In experiments on HfPtSi (Pnma), a = 6.544, b = 3.88, c = 7.5 Å (X-ray diffraction, on the paper's own axes). We ran GGA-PBEsol on HfPtSi (space group Pnma) and found that its lattice constant a is 6.525 Å, its b lattice parameter is 3.865 Å, its cell parameter along the c axis is 7.494 Å, its density ρ is 14.12 g cm⁻³, its mean nearest-neighbor separation is 2.547 Å and its minimum interatomic distance is 2.461 Å.

We ran LDA on InAl2N3 (space group Cm) and found that its lattice constant a is 11.90 Å, its b lattice parameter is 3.210 Å, its cell parameter along the c axis is 7.612 Å and its conventional-cell β is 104.8 °.